Calculated properties

LaYAl2O6 in Imm2, No. 44, +1.6% uniaxial strain along [100], other dimensions held; HSE06@PBE; theoretical band gap: 5.9 eV
CaMg5InGa in C2/c, No. 15, on the lattice of CaMg5AlGa; DFT-PBEsol; density of states within about 0.4 eV of the Fermi level: 0.377 states/eV per atom
CO2 in P4_2/mnm, No. 136, at 4 GPa; r2SCAN+D3(BJ); volume: 11 Å³/atom [measured: CO2 (Pa-3) at ambient pressure: volume = 14.82 Å³/atom (150 K, diffraction)]
SrCuAs in I4_1md, No. 109; DFT-HSE06 (remark: doubtful); theoretical smallest direct gap: 0.923 eV
NaAgTlAlS4 in I-4, No. 82; DFT-r2SCAN; hole mass (harmonic mean over directions): 1.306 m_e
Ni7Ge in P-6m2, No. 187, +2.4% biaxial strain in the (0001) plane; SevenNet-l3i5 (machine-learned potential); energy relative to the unstrained cell: 13.04 meV/atom; mean in-plane stress, positive in tension: 7.458 GPa
SnCl2 in Fm-3m; LAK (remark: doubtful: it includes the strain energy of another functional's geometry); formation energy: -1.2 eV/atom [measured: SnCl2 (Pnma): formation enthalpy = -325 kJ/mol (298 K)]
In3Te4 in R-3m, No. 166, +1.6% uniaxial strain along [1-100], other dimensions held; r2SCAN+D3(BJ); mean distance to the nearest neighbour: 2.938 Å; shortest distance from Te to its first shell of neighbours: 2.871 Å; longest distance from Te to its first shell of neighbours: 3.266 Å
Fe5Sn in P4/mmm, No. 123; DFT-PBEsol; formation energy: 0.1 eV/atom
GdPd2Si2 in I4/mmm, No. 139; PBEsol+U; magnetic moment: 1.4 μB/atom
CdAuF5 in P-1; DFT-PBEsol (remark: without LO-TO splitting); highest zone-center phonon: 582 cm-1
VSn2PtSe8 in P3m1, -1.6% uniaxial strain along [0001]; rVV10; magnetic moment: 0.1 μB/atom
W2IrPtNi2 in P4mm, No. 99; PET-OMat-S (machine-learned potential); formation energy: 0.0 eV/atom
AgTaO3 in Pm-3m, No. 221; DFT (LDA); elastic constant C44: 57.67 GPa; Poisson's ratio (Hill average): 0.325; longitudinal speed of sound in a polycrystal: 6.261 km/s; transverse speed of sound in a polycrystal: 3.188 km/s; elastic Debye temperature: 465.6 K
O1-NiO2; rVV10; theoretical band gap: 0.7 eV
CsCl-type CoSi in Pm-3m, +1% uniaxial strain along [111]; DFT-r2SCAN; volume: 11 Å³/atom
N-Nb2O5, -2% biaxial strain in the (001) plane; HISS; electron effective mass: 0.74 m_e [measured: unstrained Nb2O5 (phase not stated): electron mass = 3 m_e (density-of-states)]
PdTe2 in P-3m1; DFT-HSE06; theoretical band gap: 0.0 eV [measured: band gap = 0 eV (a metal, no gap)]
PSnF7 in P-1, No. 2; r2SCAN+rVV10; bulk modulus: 27 GPa
V4Pd5Pt3 in C2, +1.5% biaxial strain in the (001) plane; OFR2; density of states within about 0.4 eV of the Fermi level: 0.811 states/eV per atom
Sr4GaSi3 in Pmm2, No. 25; MS2; theoretical band gap: 0.0 eV
WCoNi2Ge2 in P4mm, No. 99; DFT-HSE06; theoretical band gap: 0.0 eV
CAl4Cl6O in R3m, at 1 GPa; r2SCAN+D3(BJ) (remark: doubtful); hole mass (harmonic mean over directions): 1.543 m_e
Cu3NbSe4 in I-42m, No. 121; DFT-PBEsol; elastic constant C33: 90.85 GPa; elastic constant C44: 12.01 GPa; Poisson's ratio (Hill average): 0.427; longitudinal speed of sound in a polycrystal: 3.956 km/s; transverse speed of sound in a polycrystal: 1.409 km/s; elastic Debye temperature: 172.2 K